Simulation summary

rhombohedral Cs4P2O7 (R3m) by r²SCAN → density 4.06 g/cm³, energy above competing phases 64 meV/atom, cohesive energy 4.61 eV/atom
monoclinic Eu3Ga2 (C2/c) by r²SCAN → magnetic moment 4.36 μB per atom
Ca2InOsO6 (P21/c) by r²SCAN → formation energy -2.25 eV per atom
orthorhombic ZrCoP (Pnma) by PBE → volume 14.0 Å³ per atom
orthorhombic Rb2Te (Fddd) by r2SCAN+rVV10 → volume 41.3 Å³ per atom
Ti5GeTe2 (I4/mcm) by r²SCAN → shear modulus 62 GPa, Young's modulus 161 GPa
LuMoF6 (P4/m) by r²SCAN → magnetic moment 0.00 μB per atom
Ba2AuN (P63/mmc) by HSE06 → calculated least direct gap 1.21 eV
Li2RuZnP2 (P4/nmm) by r²SCAN → formation energy -0.67 eV per atom
MgMnF4 (I41md) by r2SCAN+U → calculated band gap 4.15 eV
monoclinic Li2RuO3 (C2/m) by r²SCAN (remark: the magnetic order is undecided) → largest atomic moment 1.19 μB, magnetisation 0.44 T, size of the spin polarisation at Fermi level 100 %, lead of parallel spins over the best other order 1 meV per magnetic atom
tetragonal CaLaF5 (P4/mmm) by r²SCAN → formation energy -4.32 eV per atom
Pt5ZnP (P4/mmm) by r²SCAN → formation energy -0.47 eV per atom
orthorhombic KWSbO6 (Ima2) by r²SCAN → electronic permittivity by r2SCAN 3.65
orthorhombic Ca3Mn2N2F4 (Immm) by r²SCAN → lead of parallel spins over the best other order -600 meV per magnetic atom
LiInI4 (C2) by PBE → volume 67.7 Å³ per atom; vs experimental value: LiInI4 (P21/c): volume 40.04 Å³/atom (diffraction)